First-principles data

At the r²SCAN level, Cu4Al3GaO8 (space group C2/m) shows a cell volume per atom of 10 Å³/atom.

At the r²SCAN level, Ag2Au6Sn (space group Imm2) shows a cell volume per atom of 18 Å³/atom.

At the r2SCAN+rVV10 level, Br6Tl2Zr (space group R-3) shows a cell volume per atom of 32 Å³/atom.

According to HSE, LiAgUF8 (space group I-4m2) has a cell volume per atom of 15 Å³/atom.

At the r²SCAN level, B2Co5Fe (space group P2_1) shows a cell volume per atom of 9 Å³/atom.

According to r2SCAN+rVV10, GeSb2SeTe3 (space group Pm) has a cell volume per atom of 30 Å³/atom.

According to PET-MAD-S 1.6+D3(BJ) (machine-learned potential), Cd2S5Sn3 (space group C2/m) has a cell volume per atom of 23 Å³/atom.

At the SevenNet-l3i5 (machine-learned potential) level, Sb4Se3Te3 (space group Immm) shows a cell volume per atom of 29 Å³/atom.

According to r²SCAN, Ba2CaSSe3Sr (space group P1) has a cell volume per atom of 32 Å³/atom.

According to GGA-PBEsol, VFeNiZn3 (space group I4/mmm) (remark: doubtful) has a cell volume per atom of 12 Å³/atom.

According to HSE, WCo8 (space group I4/mmm) has a cell volume per atom of 12 Å³/atom.

According to GGA-PBEsol, AgGaZn2 (space group P4/mmm) has a cell volume per atom of 15 Å³/atom.

At the r²SCAN level, P2PdW (space group P6_3/mmc) shows a cell volume per atom of 15 Å³/atom.

At the SevenNet-0 (machine-learned potential) level, O6ThTiZr (space group Cm) shows a cell volume per atom of 14 Å³/atom.

According to r²SCAN, Ge6Nb2Ta (space group C222) has a cell volume per atom of 16 Å³/atom.

According to GGA-PBEsol, rhombohedral FeLaO3 (remark: doubtful) has a cell volume per atom of 11 Å³/atom. Experimentally, FeLaO3 (Pnma) has a volume of 12.14 Å³/atom (275 K, diffraction).